mercury titanium tantalum fluoride (HgTi₄TaF₄) [#8] was studied in r2SCAN+rVV10, where its cell volume per atom equals 14.9 Å³ per atom.

L12 ZrIr₃ [#221] was studied in DFT-r2SCAN, where its cell volume per atom equals 15.5 Å³ per atom. In experiments on it, the volume is 15.33 Å³/atom (diffraction).

Within DFT-r2SCAN, LiCaAlF6 [P6322] is found to have a cell volume per atom of 11.6 Å³ per atom. When LiCaAlF6 (P-31c) is measured, the volume is 11.63 Å³/atom (diffraction).

Within r2SCAN+rVV10, thallium aluminum iodide (TlAlI₄) [#82] is found to have a cell volume per atom of 41.0 Å³ per atom.

(C₂H₃N)₂(Br₂) [#12] was studied in HSE06+D3, where its cell volume per atom equals 13.9 Å³ per atom.

Within DFT-PBE, CePt5Sb [R-3] is found to have a cell volume per atom of 18.8 Å³ per atom. Experimentally, it has a volume of 18.37 Å³/atom (293 K, diffraction).

Na₂TiTeO₆ [#14] was studied in DFT-r2SCAN, where its cell volume per atom equals 10.9 Å³ per atom.

Within DFT-r2SCAN, barium copper antimonide (BaCu₂Sb₂) [#129] is found to have a cell volume per atom of 23.6 Å³ per atom.

zircon-type LuPO4 [I41/amd] was studied in PBE0, where its cell volume per atom equals 11.6 Å³ per atom. In experiments on it, the volume is 11.45 Å³/atom (diffraction).

the Zr-Cu-Al compound Zr₆CuAl [#225] was studied in DFT-PBEsol, where its cell volume per atom equals 19.8 Å³ per atom.

Within DFT-r2SCAN, lithium titanium oxide (Li₂TiO₃) [#70] is found to have a cell volume per atom of 8.8 Å³ per atom. Measurements on Li2TiO3 (C2/c) find a volume of 8.86 Å³/atom (diffraction).

sodium barium titanium selenide (Na₂BaTiSe₄) [#70] (spin-paired calculation) was studied in DFT-PBE, where its cell volume per atom equals 29.5 Å³ per atom.

Within r2SCAN+U, Fe2O3 [P3121] is found to have a cell volume per atom of 14.5 Å³ per atom. As measured, Fe2O3 (R-3c) has a volume of 10.04 Å³/atom (diffraction).

Hf₅Sn₂Te₂S₁₀ [#12] (spin-paired calculation) was studied in r2SCAN+rVV10, where its cell volume per atom equals 25.3 Å³ per atom.

radium lead tin sulfide (Ra₂PbSn₂S₅) [#2] was studied in r2SCAN+rVV10, where its cell volume per atom equals 29.4 Å³ per atom.

half-Heusler LiCaP [F-43m] was studied in DFT-r2SCAN, where its cell volume per atom equals 22.8 Å³ per atom.

lead rhenium oxide (PbReO₃) [#227] was studied in DFT-r2SCAN, where its cell volume per atom equals 14.1 Å³ per atom.

calcium molybdenum oxide (Ca₂Mo₃O₈) [#186] was studied in r2SCAN+U, where its cell volume per atom equals 12.6 Å³ per atom.

SrLuInBr6 [P312] was studied in DFT-PBE, where its cell volume per atom equals 39.6 Å³ per atom.

lithium aluminum oxide (LiAlO₂) [#227] was studied in DFT-HSE06, where its cell volume per atom equals 7.9 Å³ per atom. As measured, LiAlO2 (P41212) has a volume of 10.52 Å³/atom (diffraction).

Within DFT-r2SCAN, BaPdPo [P63/mmc] is found to have a cell volume per atom of 31.3 Å³ per atom.

CsC3N3Se3 [C2/c] was studied in r2SCAN+rVV10, where its cell volume per atom equals 22.6 Å³ per atom.

Within r2SCAN+rVV10, Ba₃P₂S₈ [#166] is found to have a cell volume per atom of 25.1 Å³ per atom.

GdFeIr [Imma] was studied in DFT-PBE, where its cell volume per atom equals 17.4 Å³ per atom.